Simulation summary

Q: What does r2SCAN+rVV10 give for RbCu3O4 (P4/mmm)?
A: The E_f is -0.93 eV per atom.

Task: estimate the r2SCAN result for Cs3CoS3 (C2/m).
Answer: E_f -1.07 eV per atom

Measurements on RbBF4 (Pnma) find a formation enthalpy of -1880 kJ/mol, or -3.247 eV/atom (298.15 K, National Bureau of Standards critical evaluation of thermochemical measurements).
Q: What does r2SCAN give for RbBF4 (I-42m)?
A: The E_f is -3.23 eV per atom.

Task: estimate the r2SCAN result for Ba2GdAlO5 (P2_1/m).
Answer: E_f -3.30 eV per atom

Q: What does r2SCAN+U give for Cu3Co3O8 (R-3m)?
A: The E_f is -1.01 eV per atom.

Task: estimate the r2SCAN result for BaPd2As2 (P4/nmm).
Answer: E_f -0.84 eV per atom

Task: estimate the r2SCAN+U result for Al3BO6 (Pmn2_1).
Answer: E_f -3.18 eV per atom

Task: estimate the r2SCAN result for RbAuS2 (Pmmm).
Answer: E_f -0.68 eV per atom